DFT results

At the r2SCAN0 level, half-Heusler DyNiSb (on the r2SCAN structure) (remark: 4f levels left out) shows a calculated least direct gap of 2.18 eV. At the optB88-vdW level, monoclinic TlGaSe₂ shows a calculated least direct gap of 1.20 eV. At the PBE0 level, half-Heusler TiPtSn (F-43m) shows a calculated least direct gap of 2.90 eV. In experiments on ThOTe (P4/nmm), the optical gap is 1.45 eV (at an unstated temperature, by optical absorption, on a single crystal). At the HSE06 level, ThOTe (P4/nmm) (on the r2SCAN structure) (remark: it relaxed far from the starting structure) shows a calculated least direct gap of 1.42 eV.